Compound; Symmetry; System; Functional; Result; expt.
Ga3Pd7; C2/m; -; r2SCAN meta-GGA; atomic volume 14.7 Å³ per atom; -
Pb3Eu2Te5; I4/mmm; -; r2SCAN+U, with Eu²⁺ and U = 5 eV; "lowest empty 4f level in r2SCAN+U 9.5 eV; top of the occupied 4f states (r2SCAN+U) -0.8 eV"; -
He2FeZrF6; I4/mmm; -; r2SCAN+U; atomic volume 13.6 Å³ per atom; -
In2TiBr6; Fm-3m; -; r2SCAN+rVV10; "density 4.74 g/cm3; formation energy with respect to competing phases 22 meV/atom; E_coh per atom 3.21 eV atom⁻¹"; -
Tl2SnTe2; Cm; -; DFT-LDA; atomic volume 30.4 Å³ per atom; -
MnOCl2; Immm; -; r2SCAN+rVV10; "density 3.47 g/cm3; E_coh per atom 3.58 eV atom⁻¹"; -
SnInCsCl6; P21; -; HSEsol; atomic volume 31.0 Å³ per atom; -
La2ThO5; R-3m; -; HSE06 hybrid DFT; formation energy per atom -3.70 eV atom⁻¹; -
RuB2 (ruthenium diboride); Pnma; -; r2SCAN+rVV10; atomic volume 8.7 Å³ per atom; RuB2 (Pmmn): volume 8.97 Å³/atom (diffraction)
MnNiF6; R-3; -; r2SCAN+U; "density 4.12 g/cm3; formation energy with respect to competing phases -85 meV/atom"; -
BaS2O7 (barium disulfate); P-1; -; HSE06 hybrid DFT; computed band gap Eg 7.35 eV; -
In4AsP3; Amm2; -; r2SCAN+rVV10; total magnetic moment per atom 0.00 μB/atom; -
PtCo2Mg4O8; I4/mmm; -; r2SCAN+U; atomic volume 10.2 Å³ per atom; -
FeMnSm2O6; P21/c; -; r2SCAN+U; formation energy per atom -2.91 eV atom⁻¹; -
TcReMn2O6; R3; -; r2SCAN+U; atomic volume 11.1 Å³ per atom; -
ReHfBN; Cmcm; -; DFT (PBE); "density 14.78 g/cm3; formation energy with respect to competing phases 137 meV/atom; E_coh per atom 7.33 eV atom⁻¹; density of states at the Fermi level 0.29 per eV per atom"; -
NiMgO2; P4/mmm; -; r2SCAN+rVV10; "maximum local magnetic moment 1.56 Bohr magnetons; net magnetization 0.00 T; energetic preference for ferromagnetism over the lowest-lying alternative ordering -201 meV per magnetic atom"; -
Rh2SF; P-6m2; -; DFT (PBE); "shear modulus 36 GPa; Young modulus 97 GPa"; -
antiperovskite ZnCo3N; -; -; r2SCAN meta-GGA; "shear modulus 109 GPa; Young modulus 280 GPa"; -
Ir2SrSb2; I4/mmm; -; r2SCAN meta-GGA; "density 10.08 g/cm3; E_coh per atom 4.72 eV atom⁻¹; density of states at the Fermi level 0.40 per eV per atom"; -
AlCuP2S6; P-31c; -; r2SCAN+rVV10; "density 3.00 g/cm3; E_coh per atom 3.87 eV atom⁻¹"; -
cubic perovskite HgCsF3; -; -; r2SCAN meta-GGA; bulk modulus 60 GPa; -
antiperovskite RhFe3N; -; -; DFT (PBE); "maximum local magnetic moment 2.40 Bohr magnetons; net magnetization 1.81 T; magnitude of the spin polarisation of the Fermi-level density of states 37 %; energetic preference for ferromagnetism over the lowest-lying alternative ordering 46 meV per magnetic atom"; saturation moment per atom 1.66 μB (powder, saturation magnetisation)
KCoO2; P4/nmm; -; r2SCAN meta-GGA; computed band gap Eg 1.42 eV; -
arsenopyrite-type RuSbTe; P21/c; start: r²SCAN; GW (G0W0 from r2SCAN); computed band gap Eg 1.15 eV; band gap 0.5 eV (thermal gap, from data above 500 K, resistivity vs temperature)
alpha-BIBO; -; -; r2SCAN meta-GGA; atomic volume 11.4 Å³ per atom; volume 11.13 Å³/atom (diffraction)
Mn(HCO3)2 (manganese(II) hydrogen carbonate); P21/c; -; r2SCAN+U+rVV10; "density 2.86 g/cm3; formation energy with respect to competing phases 6 meV/atom"; -
C15 PuMn2; Fd-3m; -; DFT (PBE); "density 12.63 g/cm3; formation energy with respect to competing phases 100 meV/atom; E_coh per atom 3.63 eV atom⁻¹; density of states at the Fermi level 2.74 per eV per atom"; density 11.95 g/cm³ (Cu2Mg type, X-ray)
MnCuKS2; I-4m2; -; r2SCAN meta-GGA; "density 3.61 g/cm3; formation energy with respect to competing phases -17 meV/atom; E_coh per atom 3.81 eV atom⁻¹"; -
Mn3TlO6; Cmcm; -; r2SCAN meta-GGA; "density 5.35 g/cm3; formation energy with respect to competing phases 17 meV/atom; E_coh per atom 4.73 eV atom⁻¹"; -
GaNiHf; Pnma; -; r2SCAN meta-GGA; formation energy per atom -0.62 eV atom⁻¹; -
FeHPO3; Pmn21; -; r2SCAN+U; total magnetic moment per atom 0.00 μB/atom; -